Computed values

Compound & Symmetry & expt. & Method & Remark & Result \\
\hline
Ga8CrV7O24 & P-3m1 & - & r2SCAN+U & the magnetic order is undecided & total magnetic moment per atom 0.42 μ_B/atom \\
Ba2Ca2Cu3HgO8 & P4/mmm & Ba2Ca2Cu3HgO8 (Hg-1223, P4/mmm): bulk modulus 92.6 GPa (optimally doped) & r²SCAN & - & bulk modulus B0 97 GPa \\
Zn5SeS4 & I-4m2 & - & r2SCAN+rVV10 & - & ρ 4.45 g/cm^3; energy relative to competing phases 6 meV/atom; energy of cohesion 3.28 eV per atom \\
KZnP & P63/mmc & volume 24.48 Å³/atom (diffraction) & r²SCAN & - & average volume per atom 24.2 Å3/atom \\